Calculated properties

Within HSE, a neutral gallium vacancy (VGa) (site 2 of 2) in Ga2B3N5 [Cm, monoclinic] (30 atoms per supercell) is found to have a computed widest DOS gap near the Fermi level EF of 2.117 eV, a computed highest occupied to lowest unoccupied eigenvalue gap of 1.151 eV, a total spin moment ms of the cell of 3 μ_B and a highest spin magnetic moment among all atomic sites of 0.546 μ_B.

Copper on the silver site (CuAg) (site 2 of 2) in MgAg2SnTe4 [I-4, tetragonal] (1 in every 8 substituted) was studied in HSE, where its computed widest DOS gap near the Fermi level EF equals 1.067 eV and its computed highest occupied to lowest unoccupied eigenvalue gap equals 1.067 eV.

Experimentally, undoped HgSe (F-43m) has a band gap of 0.0 eV (zero-gap material). Sn substituting for Hg in cinnabar-type HgSe [P3221] (1 in 12) was studied in DD-RSH-CAM, where its computed widest DOS gap near the Fermi level EF equals 0.718 eV and its computed highest occupied to lowest unoccupied eigenvalue gap equals 0.718 eV.

Within rVV10, bromine on the chlorine site (BrCl) (site 1 of 3) in WCl4 (tungsten tetrachloride) [C2/m, monoclinic] (1 in every 24 substituted) is found to have a computed widest DOS gap near the Fermi level EF of 0.864 eV and a computed highest occupied to lowest unoccupied eigenvalue gap of 0.076 eV.

Within SCAN, Sn2GeSi9 [P1, triclinic] is found to have a computed widest DOS gap near the Fermi level EF of 0.402 eV and a computed highest occupied to lowest unoccupied eigenvalue gap of 0.402 eV.

Experiment gives Gd2O3 (Ia-3) a band gap of 5.3 eV (approximate). hexagonal gadolinium oxide was studied in r2SCAN+SOC, where its computed widest DOS gap near the Fermi level EF equals 4.132 eV and its computed highest occupied to lowest unoccupied eigenvalue gap equals 4.132 eV.

Within DD-r2SCANH, a neutral rubidium vacancy (VRb) in Rb2PdF3Br [Amm2, orthorhombic] (28 atoms per supercell) (remark: doubtful: a hybrid seldom loses a moment, so this one has probably kept a false state from its start) is found to have a computed widest DOS gap near the Fermi level EF of 4.287 eV, a computed highest occupied to lowest unoccupied eigenvalue gap of 0.000 eV, a total spin moment ms of the cell of 0.000 μ_B and a highest spin magnetic moment among all atomic sites of 0.072 μ_B.

Within PBE0, the neutral oxygen self-interstitial (O_i) in K3NiO2 [P4_2/mnm, tetragonal] (24 atoms per supercell) (remark: doubtful) is found to have a computed widest DOS gap near the Fermi level EF of 1.874 eV.

AgBi3O4Br2 [Amm2, orthorhombic] was studied in GGA-PBEsol, where its computed widest DOS gap near the Fermi level EF equals 1.500 eV and its computed highest occupied to lowest unoccupied eigenvalue gap equals 1.500 eV.

A neutral As-on-In antisite in InGa3PAs3 [Pmm2] (32-atom cell) was studied in r2SCAN+D4, where its computed widest DOS gap near the Fermi level EF equals 0.370 eV and its computed highest occupied to lowest unoccupied eigenvalue gap equals 0.370 eV.

When undoped Zn3P2 (P42/nmc) is measured, the band gap is 1.5 eV (300 K, direct). Within HSE, Ga substituting for Zn (site 2 of 3) in alpha-Zn3P2 [P42/nmc] (1 in 24) is found to have a computed widest DOS gap near the Fermi level EF of 0.583 eV and a computed highest occupied to lowest unoccupied eigenvalue gap of 0.000 eV.

Experimentally, LaNbO4 (C2/c) has an optical gap of 4.35 eV (from a fit that allows for excitons, at an unstated temperature, by diffuse reflectance, on a powder). Arsenic on the niobium site (AsNb) in t-lanthanum niobate (x_As = 25%) was studied in DD-r2SCANH, where its computed widest DOS gap near the Fermi level EF equals 6.877 eV and its computed highest occupied to lowest unoccupied eigenvalue gap equals 6.877 eV.